monoclinic In$_{5}$N$_{2}$P$_{3}$ (Cm, monoclinic), -3% biaxial strain in the (11-20) plane | TPSS | near-Fermi-level density of states (DOS, window half-width ≈ 0.2 eV) 0.066 states/eV per atom
Au (Im-3m) | PBE | atomic volume 18.0 A^3/atom [experimental value: Au (Fm-3m): volume 16.96 Å³/atom (diffraction)]
rhombohedral BiFeO$_{3}$ (R3c, rhombohedral), at 20 GPa | PBE0 | calculated energy band gap 3.67 eV
ZrSnS4, sheet, +2% uniaxial strain in its plane, at right angles to a shortest lattice vector | PBE | calculated energy band gap 0.26 eV
trigonal RbNaGeF$_{6}$ (P3m1, trigonal) | WC (remark: doubtful: it includes the strain energy of another functional's geometry) | enthalpy of formation -2.70 eV/atom
Al2TeSe (P63mc) | r²SCAN+D3(BJ) | lowest optical phonon frequency at Γ (imaginary shown as negative) 18.36 cm-1
YSc4AlN6 (P4mm), +2% biaxial strain in the (001) plane | MACE-MPA-0 (machine-learned potential) | energy relative to the unstrained structure 9.487 meV atom⁻¹ | average in-plane normal stress (+ tensile, − compressive) 6.296 GPa
LaBi3 (Pm-3m) | AM05 (remark: without LO-TO splitting) | top zone-centre optical mode 103 cm-1
MoCo (R-3m), +1.5% biaxial strain in the (0001) plane, other dimensions held | PBE | near-Fermi-level density of states (DOS, window half-width ≈ 0.4 eV) 1.171 states/eV per atom | largest atomic spin magnetic moment 1.043 μ_B | energy relative to the unstrained structure 10.42 meV atom⁻¹ | average in-plane normal stress (+ tensile, − compressive) 7.829 GPa
hexagonal scandium gallium aluminum oxide (Sc$_{2}$GaAlO$_{6}$) (P$\bar{6}$m2, hexagonal), +0.75% biaxial strain in the (10-10) plane | MACE-MPA-0 (machine-learned potential) | atomic volume 11.1 A^3/atom
rock-salt ZrN | LDA | single-crystal elastic constant C44 129.7 GPa | Poisson's ratio from the Hill-averaged bulk and shear moduli 0.250 | isotropic aggregate V$_{P}$ 8.211 km/s | transverse wave speed c$_{T}$ in a polycrystalline solid 4.740 km/s | Debye characteristic temperature from elastic data 694.5 K [experimental value: C44 138 GPa (rock salt), Poisson's ratio 0.25, Debye temperature 515 K (B1, calorimetric, computed per mole of metal atoms only, low-temperature specific heat)]
alpha-Sn, at 1.5 GPa | GFN1-xTB (tight binding) (remark: without LO-TO splitting) | top zone-centre optical mode 220 cm-1 [experimental value: Sn (alpha (diamond cubic), Fd-3m): highest zone-centre phonon 196.7 cm⁻¹ (film, 300 K, Raman mapping)]